{"formula": "Cs2PbTe2", "sg": "Ibam, no. 72", "case": "+2.4% biaxial strain in the (001) plane, other dimensions held", "xc": "HSE06", "computed smallest direct gap [eV]": 2.095, "energy relative to the unstrained cell [meV/atom]": 5.702, "mean in-plane stress, positive in tension [GPa]": 0.626}
{"formula": "Ruddlesden–Popper Sr3Ti2O7", "sg": "I4/mmm", "case": "+1.5% biaxial strain in the (100) plane, other dimensions held", "xc": "HSE06", "computed smallest direct gap [eV]": 3.701, "energy relative to the unstrained cell [meV/atom]": 5.762, "mean in-plane stress, positive in tension [GPa]": 5.065}
{"formula": "Hg2Be3Se3Te2", "sg": "Cm, no. 8", "case": "-2% uniaxial strain along [010]", "xc": "PBEsol", "computed smallest direct gap [eV]": 0.383}
{"formula": "LuOBr", "sg": "Pmmn, no. 59", "xc": "DSH", "computed smallest direct gap [eV]": 7.184}
{"formula": "ordered GaP0.6As0.4", "sg": "C2, no. 5", "case": "+3.38% shear strain between [010] and [001]", "xc": "M05-2X", "computed smallest direct gap [eV]": 4.402, "lab value": "GaP0.6As0.4 (alloy, F-43m): smallest direct gap 2.16 eV (polycrystal, 1e+17 carriers per cm³, 300 K, electroreflectance)"}
{"formula": "CsLaSn2O6", "sg": "P4/mmm", "xc": "PBE0@PBE", "computed smallest direct gap [eV]": 3.642}
{"formula": "AgS2TaO7", "sg": "Cmcm, no. 63", "case": "+1.6% biaxial strain in the (100) plane, other dimensions held", "xc": "LAK", "computed smallest direct gap [eV]": 2.788}
{"formula": "La2ScInO6", "sg": "C2/m", "xc": "HSE06", "computed smallest direct gap [eV]": 5.868}
{"formula": "SrLa2Te2F4", "sg": "I4/mmm, no. 139", "case": "+1% uniaxial strain along [001]", "xc": "r²SCAN", "computed smallest direct gap [eV]": 1.180}
{"formula": "CS2", "sg": "Pbcn, no. 60", "case": "at 1 GPa", "xc": "HISS", "computed smallest direct gap [eV]": 4.103, "hole mass (harmonic mean over directions) [m_e]": 0.983}
{"formula": "RbAu2PSe4", "sg": "I222, no. 23", "xc": "rev-vdW-DF2", "computed smallest direct gap [eV]": 1.405}
{"formula": "UCu2P2O10", "sg": "C2/m, no. 12", "xc": "HISS", "computed smallest direct gap [eV]": 5.099, "hole mass (harmonic mean over directions) [m_e]": 1.683, "largest spin moment on one atom [μB]": 0.810}
{"formula": "MgZn5S4Se2", "sg": "P3m1", "case": "at 1 GPa", "xc": "GW (G₀W₀@HSE06)", "computed smallest direct gap [eV]": 3.325}
{"formula": "C10H10Cl4N2Pt", "sg": "C2/m, no. 12", "case": "at 3 GPa", "xc": "HISS", "computed smallest direct gap [eV]": 2.666}
{"formula": "SrYAuS3", "sg": "Cmcm", "xc": "PBEsol", "computed smallest direct gap [eV]": 1.530}
{"formula": "MgTiN2", "sg": "R-3m, no. 166", "xc": "HSE06", "computed smallest direct gap [eV]": 2.593, "hole mass (harmonic mean over directions) [m_e]": 0.403}
{"formula": "Sb2Te3", "sg": "P-3m1", "xc": "SCAN+rVV10", "computed smallest direct gap [eV]": 0.228}
{"formula": "CGa4Cl6O", "sg": "R3m, no. 160", "case": "at 1 GPa", "xc": "evGW0@PBEsol", "computed smallest direct gap [eV]": 4.813}
{"formula": "ordered InP0.8Sb0.2", "sg": "I-4m2, no. 119", "case": "-1.5% uniaxial strain along [001]", "xc": "r²SCAN", "computed smallest direct gap [eV]": 0.493}
{"formula": "MgZn3C4N8", "sg": "R-3m", "xc": "PBEsol", "computed smallest direct gap [eV]": 2.528}
{"formula": "15R-SiC", "case": "+0.75% shear strain between [11-20] and [1-100]", "xc": "HSE06", "computed smallest direct gap [eV]": 4.294, "lab value": "unstrained SiC (3C, F-43m): smallest direct gap 6.0 eV (298 K)"}
{"formula": "Ag6SeO6", "sg": "R-3, no. 148", "case": "-1% biaxial strain in the (11-20) plane", "xc": "HSE06", "computed smallest direct gap [eV]": 1.399, "energy relative to the unstrained cell [meV/atom]": 0.810, "mean in-plane stress, positive in tension [GPa]": -0.711}
{"formula": "ordered GaTe0.5Se0.5", "sg": "P63mc, no. 186", "xc": "mTASK", "computed smallest direct gap [eV]": 1.826, "lab value": "GaTe0.5Se0.5 (alloy, monoclinic, C2/m): band gap 1.8 eV (nanostructure, photoluminescence)"}
{"formula": "SrAuO2", "sg": "C2/m, no. 12", "case": "-1.5% uniaxial strain along [010], other dimensions held", "xc": "MS-B86bl", "computed smallest direct gap [eV]": 1.986}
{"formula": "Hg2Cd4S3Se3", "sg": "P3m1, no. 156", "case": "-0.8% biaxial strain in the (0001) plane", "xc": "HSE06", "computed smallest direct gap [eV]": 0.976, "energy relative to the unstrained cell [meV/atom]": 1.196, "mean in-plane stress, positive in tension [GPa]": -0.763}
{"formula": "GeGaF5", "sg": "C2/c", "case": "on the lattice of SnGaF5", "xc": "PBEsol+D3(BJ)", "computed smallest direct gap [eV]": 3.942}
{"formula": "K2NaTa3O9", "sg": "P-3m1, no. 164", "case": "-2.4% biaxial strain in the (0001) plane", "xc": "DD-RSH-CAM", "computed smallest direct gap [eV]": 4.630}
{"formula": "SrCaZnP2", "sg": "Cmc21, no. 36", "case": "-1% biaxial strain in the (001) plane", "xc": "PBEsol0", "computed smallest direct gap [eV]": 2.435}
{"formula": "orthorhombic GeSe", "case": "+1.5% uniaxial strain along [010], other dimensions held", "xc": "rev-vdW-DF2", "computed smallest direct gap [eV]": 0.827, "lab value": "unstrained GeSe (orthorhombic layered, Pnma): smallest direct gap 1.21 eV (300 K, photoreflectance)"}
{"formula": "PNbO4", "sg": "C2/c, no. 15", "xc": "HSE06", "computed smallest direct gap [eV]": 3.542, "median energy of the optical transitions [eV]": 7.884}
{"formula": "Pb3Si3N8", "sg": "P-6, no. 174", "case": "+1.6% biaxial strain in the (0001) plane, other dimensions held", "xc": "WC", "remark": "doubtful: the gap is so narrow that the bands may be crossed or inverted", "computed smallest direct gap [eV]": 0.100}
{"formula": "C56H62Si2", "sg": "P-1", "xc": "HSE06+D3(BJ)", "computed smallest direct gap [eV]": 1.869}